First-principles data

half-Heusler ScRhTe; HSE06 hybrid DFT; calculated bandgap energy: 1.00 eV
YMoN₂ [#2]; r2SCAN meta-GGA; calculated bandgap energy: 0.41 eV
Ca3GaN3 [P63/m]; HSE06 hybrid DFT; calculated bandgap energy: 1.88 eV
Cu₂GeSeS₂ [#44]; HSE06 hybrid DFT; calculated bandgap energy: 0.72 eV
BaSnS3 [Pnma]; HSE06 with spin-orbit coupling; calculated bandgap energy: 1.68 eV
ZrNBr [Pmmn]; evGW0; calculated bandgap energy: 3.33 eV
MgSc2S4 [Fd-3m]; HSE06 hybrid DFT; calculated bandgap energy: 2.61 eV; vs observed: band gap = 3.0 eV (powder, 300 K, optical)
Ba₃Si₂As₄ [#15]; HSE06 hybrid DFT; calculated bandgap energy: 1.32 eV
Pr₆P₅ [#12]; r²SCAN+rVV10 (remark: 4f levels left out); calculated bandgap energy: 0.00 eV
MnIn₂₄Si₁₁S₃₆ [#1]; r²SCAN+rVV10; calculated bandgap energy: 0.83 eV
Ag₈Sn₃WTe₄S₈ [#8]; r²SCAN+rVV10; calculated bandgap energy: 0.07 eV
CuAu₂SbO₄ [#1]; HSE06 hybrid DFT; calculated bandgap energy: 0.57 eV
Ba₅Ru₂O₉(O₂) [#15]; HSE06 hybrid DFT; calculated bandgap energy: 2.71 eV
monoclinic copper(II) niobate; HSE06 hybrid DFT; calculated bandgap energy: 3.73 eV; vs observed: CuNb2O6 (phase not stated): band gap = 1.9 eV
Mg₂B [#164]; r2SCAN meta-GGA; calculated bandgap energy: 0.00 eV
RbAg₂CuTe₂ [#12]; HSE06 hybrid DFT; calculated bandgap energy: 1.12 eV